Experiment gives WO3 (P21/c) a volume of 13.22 Å³/atom (diffraction). According to hybrid DFT (HSE06), WO3 [I-42d] has an average volume per atom of 16.7 Å³/atom. At the DFT (r2SCAN) level, Pd12Cu3Sb4 [P63/m] shows an average volume per atom of 15.7 Å³/atom. At the r2SCAN+rVV10 level, La4Si2PO8Cl [P21] shows an average volume per atom of 18.1 Å³/atom. According to r2SCAN+rVV10, TiGeO4 [I-4m2] has an average volume per atom of 10.9 Å³/atom. At the DFT (r2SCAN) level, Fe9Al2B9 [Cmcm] shows an average volume per atom of 8.6 Å³/atom. According to DFT-PBEsol, La2CoCuGe2N2 [P-4m2] has an average volume per atom of 15.8 Å³/atom. According to r2SCAN+rVV10, K2CaSnF6 [Pc] has an average volume per atom of 17.0 Å³/atom. According to r2SCAN+rVV10, Lu2ZnSe4 [P-3m1] has an average volume per atom of 25.4 Å³/atom. As measured, CuInMo2O8 (C2/c) has a volume of 11.46 Å³/atom (diffraction). At the DFT (r2SCAN) level, CuInMo2O8 [C2/m] shows an average volume per atom of 16.8 Å³/atom. According to DFT (r2SCAN), NdBe2BN3H [P-62c] has an average volume per atom of 9.8 Å³/atom. According to DFT (r2SCAN), ordered Mg0.5Zn0.5Co2B2 [P2/c] has an average volume per atom of 9.6 Å³/atom. At the DFT (r2SCAN) level, BaSrBeO3 [P21/c] shows an average volume per atom of 15.5 Å³/atom. At the DFT (r2SCAN) level, Ti2BN [Cm] shows an average volume per atom of 10.2 Å³/atom. According to r2SCAN+rVV10, BaPdGa6 [P4/mmm] has an average volume per atom of 19.9 Å³/atom. At the DFT (r2SCAN) level, VWNi2B2 [Cm] shows an average volume per atom of 9.9 Å³/atom. According to r2SCAN+rVV10, Cs2HfO3 [Pnma] has an average volume per atom of 22.2 Å³/atom.